- CSe$_{2}$ (carbon diselenide) (Cmce, No. 64): DFT-LDA (remark: doubtful: it relaxed to a cell whose proportions differ from the given one's by over 8%) V/N 24.5 Å³/atom
- intermetallic TaRu$_{4}$Al$_{3}$ (P4/mmm, No. 123): DFT-LDA density of electronic states g(E) within roughly 0.2 eV on either side of the Fermi level 0.522 states/eV per atom
- V3MoGe8 (Immm): r²SCAN ΔE$_{f}$ -0.09 eV/atom
- WHf$_{2}$O$_{6}$ (tungsten hafnium oxide) (C2, No. 5): GGA-PBEsol V/N 22.4 Å³/atom
- GeSb$_{2}$S$_{4}$ (I$\bar{4}$m2, No. 119): AM05 ΔE$_{f}$ -0.13 eV/atom
- C$_{12}$H$_{4}$F$_{4}$Cl$_{2}$O$_{2}$ (P$\bar{1}$, No. 2), at 4 gigapascals: r²SCAN+D3(BJ) unit-cell parameter a 5.159 Å, lattice constant b 5.235 Å, lattice parameter c 9.325 Å, theoretical density 2.206 g cm⁻³, mean distance to the closest neighbouring atom 1.264 Å, shortest C–neighbor distance in the first coordination shell 1.078 Å
- intermetallic Fe$_{2}$CoNi (P4/mmm, No. 123), in the unit cell of Fe$_{2}$NiPt: GGA-PBEsol incompressibility 113 GPa
- intermetallic WZn$_{6}$ (Fm$\bar{3}$m, No. 225): optB88-vdW V/N 16.0 Å³/atom
- SrCaWO5 (P1): r²SCAN ΔE$_{f}$ -2.91 eV/atom
- LiYbAg$_{2}$Sb$_{2}$ (lithium ytterbium silver antimonide) (P$\bar{3}$m1, No. 164), (0001) biaxial strain, ε = -3%: GGA-PBEsol V/N 20.7 Å³/atom
- Pb$_{2}$YFe$_{3}$O$_{8}$ (lead yttrium iron oxide) (P4/mmm, No. 123): PET-OMat-S (machine-learned potential) (remark: without LO-TO splitting) highest phonon wavenumber at q = 0 (without LO–TO splitting) 650 cm⁻¹
- CsHBr2 (I4/mcm), +1.5% shear strain between [110] and [001]: rSCAN calculated direct gap E$_{g}$,dir 5.009 eV
- Zn$_{4}$SiGeO$_{8}$ (C2/m, No. 12): GGA-PBEsol (remark: doubtful) directionally averaged hole effective mass (harmonic mean) 2.518 m_e
- CaGeC$_{2}$O$_{6}$ (R$\bar{3}$, No. 148), in the unit cell of CaSnC$_{2}$O$_{6}$: HSE calculated E$_{gap}$ 5.02 eV
- ordered In$_{0.75}$Al$_{0.25}$As (Cm, No. 8), P1 ordered phase, 46% dissimilar pairs: MACE-MPA-0 (machine-learned potential) energy per atom referenced to the Cm atomic arrangement -5.526 meV atom⁻¹
- hexagonal-diamond Ge (P63/mmc), +4.5% biaxial strain in the (11-20) plane: rSCAN V/N 24.6 Å³/atom [measured: unstrained Ge (Fd-3m): volume = 22.63 Å³/atom (298 K, diffraction)]
- Ge$_{2}$ZrSnO$_{6}$ (Pm, No. 6): MS1 ΔE$_{f}$ -1.96 eV/atom
- Ba2PbTiO6 (Fm-3m), +3% biaxial strain in the (001) plane: HSE calculated E$_{gap}$ 2.50 eV
- Li$_{5}$HF$_{4}$ (C2/m, No. 12): PET-MAD-S 1.6 (machine-learned potential) incompressibility 64 GPa
- TiNBr (titanium nitride bromide) (R$\bar{3}$m, No. 166), (0001) biaxial strain, ε = -0.75%: r²SCAN+rVV10 m$_{e}$* 1.26 m_e
- intermetallic LaAg$_{2}$Al$_{2}$ (I4/mmm, No. 139): PET-MAD-S 1.6 (machine-learned potential) (remark: doubtful: it relaxed to a cell whose proportions differ from the given one's by over 8%) V/N 21.2 Å³/atom
- Ti3Cr3CN5 (P3m1): r²SCAN magnetic moment 0.69 μB per atom
- C$_{20}$H$_{18}$ (C2, No. 5), (001) biaxial strain, ε = +1.2%: r²SCAN+D3(BJ) directionally averaged hole effective mass (harmonic mean) 3.071 m_e, total energy per atom referenced to zero strain 0.040 meV atom⁻¹, average in-plane stress (tensile positive) 0.100 GPa
- Cu$_{3}$Si (tricopper silicide) (Fm$\bar{3}$m, No. 225), in the unit cell of Fe$_{3}$Si: PET-OMat-S (machine-learned potential) single-crystal elastic constant C11 218.3 GPa, single-crystal elastic constant C12 232.8 GPa, single-crystal elastic constant C44 128.5 GPa